Calculated properties

Compound & Functional & Mean atomic volume [Å^3/atom] & experiment \\
\hline
sphalerite (zinc monosulfide) & LDA & 18.7 & volume = 19.84 Å³/atom (diffraction) \\